Computed values

Task: estimate the r2SCAN+U result for RbCrICl2 (P4_2/mcm).
Answer: volume 31 Å³ per atom

Task: estimate the r²SCAN result for Mg3B2N4 (P2/c).
Answer: volume 14 Å³ per atom

Task: estimate the HSE06 result for LiLaO2 (P2_1/c).
Answer: volume 13 Å³ per atom

In the lab, NaLuS2 (R-3m) shows a volume of 21.69 Å³/atom (300 K, diffraction).
Task: estimate the r2SCAN+rVV10 result for NaLuS2 (R-3m).
Answer: volume 21 Å³ per atom

Q: What does r²SCAN give for Ca16Pd3SnO24 (P-1)?
A: The volume is 13 Å³ per atom.

Task: estimate the r2SCAN+rVV10 result for TiTaO4 (C2/m).
Answer: volume 11 Å³ per atom

Q: What does LAK give for Ca2BeP2 (Ibam)?
A: The volume is 20 Å³ per atom.

In the lab, PdSn (Pnma) shows a volume of 18.74 Å³/atom (diffraction).
Task: estimate the r²SCAN result for PdSn (P-6m2).
Answer: volume 21 Å³ per atom

In experiments on CsNbB2O6 (Pmn21), the volume is 14.58 Å³/atom (diffraction).
Task: estimate the r2SCAN+rVV10 result for CsNbB2O6 (Pmn2_1).
Answer: volume 14 Å³ per atom

Q: What does r²SCAN give for CrCoB8 (P2/m)?
A: The volume is 7 Å³ per atom.

Task: estimate the r2SCAN+U result for MgNiTiO4 (Imma).
Answer: volume 11 Å³ per atom

Task: estimate the PBE result for Ce2Ti7N11 (C2/m).
Answer: volume 11 Å³ per atom

Q: What does r2SCAN+rVV10 give for TlAl2F7 (Cmcm)?
A: The volume is 13 Å³ per atom.

Q: What does r2SCAN+U give for MgCrVO4 (P4122)?
A: The volume is 11 Å³ per atom.

Q: What does r²SCAN give for LiIr2P2 (P3_121)?
A: The volume is 17 Å³ per atom.

Q: What does optB86b-vdW give for Tl2AgAuS2 (P-1)?
A: The volume is 26 Å³ per atom.

Task: estimate the r²SCAN result for Ba5Mn6C2P6 (Pm).
Answer: volume 23 Å³ per atom

Experimentally, La5Bi3Br (P63/mcm) has a volume of 31.03 Å³/atom (diffraction).
Task: estimate the PBE result for La5Bi3Br (P6_3/mcm).
Answer: volume 32 Å³ per atom

Q: What does PBE give for Rh4Te (P4/nmm)?
A: The volume is 16 Å³ per atom.

Task: estimate the r²SCAN result for Tm2Ir3Cu (R-3m).
Answer: volume 17 Å³ per atom

Q: What does r2SCAN+rVV10 give for AgMn2GaSe4 (Pmn2_1)?
A: The volume is 25 Å³ per atom.

Experimentally, ZrPtGe (Pnma) has a volume of 16.91 Å³/atom (295 K, diffraction).
Task: estimate the PBE result for ZrPtGe (F-43m).
Answer: volume 20 Å³ per atom

Q: What does r2SCAN+rVV10 give for Tl3BaCl5 (P4/nmm)?
A: The volume is 29 Å³ per atom.

Task: estimate the r2SCAN+rVV10 result for InSiI5 (P1).
Answer: volume 42 Å³ per atom

In the lab, Na2Ba (P63/mmc) shows a volume of 47.33 Å³/atom (diffraction).
Task: estimate the r²SCAN result for C14 Laves phase Na2Ba (P6_3/mmc).
Answer: volume 47 Å³ per atom

Q: What does HSE06 give for RbSrAlF6 (F-43m)?
A: The volume is 17 Å³ per atom.

Task: estimate the PBE result for Nb4Ru (I4/m).
Answer: volume 17 Å³ per atom

Task: estimate the r2SCAN+U result for MnFeGaO4 (Cm).
Answer: volume 11 Å³ per atom

Task: estimate the r2SCAN+D4 result for SCl3F3 (I-4).
Answer: volume 21 Å³ per atom

Task: estimate the PBE result for TbHfF7 (Imma).
Answer: volume 22 Å³ per atom

In the lab, CrTi2O5 (C2/c) shows a volume of 10.37 Å³/atom (diffraction).
Q: What does r2SCAN+U give for CrTi2O5 (Cc)?
A: The volume is 11 Å³ per atom.

Q: What does r²SCAN give for elpasolite Cs2KAlF6?
A: The volume is 17 Å³ per atom.